{"compound": "KNaLa2V2O8", "space_group": "P21/m, no. 11", "method": "r2SCAN", "V/N [Å^3/atom]": 14.9}
{"compound": "MgPdHg2", "space_group": "I4/mmm, no. 139", "method": "r2SCAN", "V/N [Å^3/atom]": 18.4}
{"compound": "BSe", "space_group": "R3m, no. 160", "method": "rev-vdW-DF2", "V/N [Å^3/atom]": 16.3}
{"compound": "ZnAl4SiAs6", "space_group": "I-42d, no. 122", "method": "HSEsol", "V/N [Å^3/atom]": 22.0}
{"compound": "KLaSe2", "space_group": "R-3m, no. 166", "method": "r2SCAN+rVV10", "V/N [Å^3/atom]": 31.8}
{"compound": "C14 ZrAl2", "method": "r2SCAN", "V/N [Å^3/atom]": 17.6}
{"compound": "SrCaRu2Al2B", "space_group": "I4mm, no. 107", "method": "r2SCAN", "V/N [Å^3/atom]": 20.6}
{"compound": "Sc(TeO3)(OH)", "space_group": "P21/m", "method": "vdW-DF-cx", "V/N [Å^3/atom]": 13.1}
{"compound": "ScPt5Si", "space_group": "P4/mmm, no. 123", "method": "r2SCAN", "V/N [Å^3/atom]": 15.7}
{"compound": "LaCrO4", "space_group": "I41/a, no. 88", "method": "r2SCAN+U", "V/N [Å^3/atom]": 13.4}
{"compound": "Fe2Ga5Si", "space_group": "Pnnm, no. 58", "method": "r2SCAN", "V/N [Å^3/atom]": 15.3}
{"compound": "Ta2V3B12", "space_group": "C2/m", "method": "r2SCAN", "V/N [Å^3/atom]": 8.1}
{"compound": "MnAuO2", "space_group": "C2/m, no. 12", "method": "PBEsol", "V/N [Å^3/atom]": 12.1}
{"compound": "AlSeBr7", "space_group": "Pc, no. 7", "method": "r2SCAN+rVV10", "V/N [Å^3/atom]": 33.5, "measured": "volume = 34.65 Å³/atom (diffraction)"}
{"compound": "Tb6Zr6N11", "space_group": "C2/m, no. 12", "method": "r2SCAN", "V/N [Å^3/atom]": 14.0}
{"compound": "Ag2SiAs2", "space_group": "I-42d, no. 122", "method": "r2SCAN+rVV10", "V/N [Å^3/atom]": 20.3}
{"compound": "MgTaNb2", "space_group": "Cmme, no. 67", "method": "r2SCAN", "V/N [Å^3/atom]": 18.7}
{"compound": "CsLu2CuTeSe3", "space_group": "Cmcm, no. 63", "method": "r2SCAN+rVV10", "V/N [Å^3/atom]": 27.2}
{"compound": "Y7Al16SbN24", "space_group": "Pm, no. 6", "method": "r2SCANh", "V/N [Å^3/atom]": 12.4}
{"compound": "Lu2Pd", "space_group": "I4/mmm, no. 139", "method": "r2SCAN+rVV10", "V/N [Å^3/atom]": 22.6}
{"compound": "Cs20RhAs3S16F8", "space_group": "Amm2, no. 38", "method": "HSEsol", "V/N [Å^3/atom]": 35.1}
{"compound": "Na2Pd2In", "space_group": "Immm, no. 71", "method": "r2SCAN+rVV10", "V/N [Å^3/atom]": 21.3}
{"compound": "CaNiSi", "space_group": "P213", "method": "r2SCAN", "V/N [Å^3/atom]": 18.9}
{"compound": "GdAg2RhC16N12", "space_group": "Pm, no. 6", "method": "r2SCAN+rVV10", "V/N [Å^3/atom]": 15.4}
{"compound": "Ta4C3Sb2", "space_group": "P-3m1", "method": "r2SCAN", "V/N [Å^3/atom]": 16.0}
{"compound": "Ti16Ga7C8Cl", "space_group": "P-6m2, no. 187", "method": "PBEsol", "V/N [Å^3/atom]": 13.2}
{"compound": "Cs5BiO4", "space_group": "C2/m, no. 12", "method": "r2SCAN+rVV10", "V/N [Å^3/atom]": 29.6}
{"compound": "ZrSb3", "space_group": "P21/m, no. 11", "method": "r2SCAN+D3", "V/N [Å^3/atom]": 25.5}
{"compound": "V3W2Re2Os2Al", "space_group": "I4/mmm, no. 139", "method": "r2SCAN", "V/N [Å^3/atom]": 14.2}
{"compound": "tetragonal spinel CuCr2O4", "method": "r2SCAN+U", "V/N [Å^3/atom]": 10.2, "measured": "volume = 10.13 Å³/atom (295 K, diffraction)"}
{"compound": "Ti3WO6(PO4)2", "space_group": "P1, no. 1", "method": "r2SCAN", "V/N [Å^3/atom]": 11.1}
{"compound": "Cu3O", "space_group": "I-4m2, no. 119", "method": "r2SCAN", "V/N [Å^3/atom]": 12.1}